Simulation summary

compound & space group & system & experiment & method & remark & result \\
\hline
CoCu2Ti & No. 99 & (110) face, 6.4 Å thin film & - & PBEsol & - & work function φ 4.7 eV \\
Li3Bi & P63/mmc & (0001) surface, 12.7 Å film & - & PET-MAD-S 1.6 (machine-learned potential) & - & surface formation energy 0.4 J m-2 \\
TiMoC & No. 156 & - & - & PBE & doubtful: it includes the strain energy of another functional's geometry & formation energy per atom -0.5 eV atom⁻¹ \\
Sc3InGa2N6 & No. 8 & Pb substitutional on In, sublattice concentration 1/4 & - & MACE-MPA-0 (machine-learned potential) & - & energy of substitution 2.3 eV \\
PtPdSi2 & No. 26 & (010) face, 17.8 Å thin film & - & LDA & - & mean nearest-neighbor separation 2.387 Å; film thickness measured between the outermost atomic centers 16.54 Å; minimum interatomic distance 2.347 Å \\
Mg2Cd2Se3S & Cm & - & - & PBEsol & - & mass density 4.292 g cm⁻³; mean nearest-neighbor separation 2.531 Å; cell length a 15.46 Å; b 4.218 Å; c 7.300 Å; β (conventional cell) 118.1 degrees \\
Rb2GeS3 & No. 12 & - & - & PBEsol & - & cell length a 13.44 Å; b 6.831 Å; c 9.621 Å; β (conventional cell) 125.3 degrees \\
BaPbSr2Hf4O12 & No. 139 & - & - & MACE-MPA-0 (machine-learned potential) & - & formation energy per atom -3.3 eV atom⁻¹ \\
W3S5Te & No. 8 & 2D sheet, layer count 1 & - & revPBE & doubtful & VBM depth below vacuum 5.0 eV \\
ordered Ta0.5Nb0.5P & No. 187 & (11-20) face, 8.3 Å thin film & - & r2SCAN & doubtful & density of electronic states g(E) within roughly 0.2 eV on either side of the Fermi level 0.422 states/eV per atom \\
ordered W0.75Mo0.25Se2 & No. 25 & neutral Se vacancy (site 3 of 4), vs. pure elements, 24 atoms/cell & - & SevenNet-0 (machine-learned potential) & doubtful: it includes the strain energy of another functional's geometry & energy of formation 2.8 eV \\
B1 titanium carbide & - & (001) face, 8.6 Å thin film & - & PBEsol & - & mean nearest-neighbor separation 2.105 Å; film thickness measured between the outermost atomic centers 6.521 Å; minimum interatomic distance 2.069 Å \\
ordered Sn0.5Ge0.5O2 & No. 65 & (100) face, 12.9 Å thin film & - & PBE & - & VBM depth below vacuum 7.9 eV \\
CrHfCN & No. 8 & - & - & PBE & - & calculated highest occupied to lowest unoccupied eigenvalue gap 0.000 eV \\
Na2TaO3 & No. 12 & Pb substitutional on Na (site 2 of 3), sublattice concentration 1/12 & - & PBEsol & - & calculated largest gap near EF 1.412 eV; calculated highest occupied to lowest unoccupied eigenvalue gap 0.000 eV \\
ordered Sr0.25Ca0.75O & No. 166 & (11-20) face, 6.9 Å thin film & - & rigid-ion Morse (force field) & - & surface formation energy 1.3 J m-2 \\
Sn5Si7 & P1 & neutral Si vacancy (site 1 of 7), 24-atom cell, Sn-rich & - & revPBE & doubtful: it includes the strain energy of another functional's geometry & energy of formation 0.1 eV \\
Ni3AuIn2 & No. 107 & - & - & PBEsol & - & calculated band-gap energy 0.0 eV \\
magnesium oxide & - & (110) face, 14.9 Å thin film & MgO (Fm-3m): mean surface energy 1.2 J/m² (approximate) & PBE & doubtful: it includes the strain energy of another functional's geometry & surface formation energy 2.3 J m-2 \\
WSSe & - & neutral W vacancy in a sheet, 36 atoms/cell & - & HSE06@PBE & doubtful & electron affinity χ 4.6 eV \\
ordered MoSe0.75Te1.25 & No. 6 & - & - & LDA & - & B0 50 GPa \\
TaMoS2Se2 & R3m & Cl substituting for Se (next to 3 Mo), 1 in 8 & - & PBE+D3(BJ) & - & density of electronic states g(E) within roughly 0.4 eV on either side of the Fermi level 0.440 states/eV per atom \\
paraelectric antimony sulfoiodide & - & Sn substitutional on Sb, sublattice concentration 1/8 & - & r2SCAN+D3(BJ) & - & cell length a 8.659 Å; b 4.059 Å; c 10.31 Å; average distance from the dopant site to its 3 nearest neighbors 2.648 Å; volumetric strain based on volume per atom 0.272 % \\
Nb3O7F & No. 65 & - & - & SevenNet-0 (machine-learned potential) & - & formation energy per atom -2.6 eV atom⁻¹ \\
ZnSiAsBi & No. 160 & P substitutional on As, sublattice concentration 1/7 & - & PBE & - & energy of substitution -0.2 eV \\
HfSSe & P3m1 & - & - & PBE & - & calculated min. direct gap 1.494 eV \\
ordered Na0.5Li0.5NbO3 & No. 146 & - & - & AM05 & - & V/N 12 A^3/atom \\
NaSbSeTe & R3m & (11-20) surface, 6.3 Å film & - & MACE-MPA-0 (machine-learned potential) & - & surface formation energy 0.4 J m-2 \\
ordered Hf0.75Zr0.25O2 & No. 38 & neutral O vacancy (site 1 of 6), vs. pure elements, 24 atoms/cell & - & PBE & doubtful: it includes the strain energy of another functional's geometry & energy of formation 6.1 eV \\
In2SeS & R3m & sheet, 1 layer & - & PBE+D3(BJ) & - & formation energy per atom -0.5 eV atom⁻¹ \\
WOSe & No. 187 & Nb substitutional on W (next to 6 O), doped with 25% niobium & - & rev-vdW-DF2 & doubtful & total spin moment ms of the cell 0.433 μB; maximum local spin moment 0.222 μB \\
cubic boron phosphide & - & - & volume 11.68 Å³/atom (diffraction) & LDA & - & V/N 11 A^3/atom \\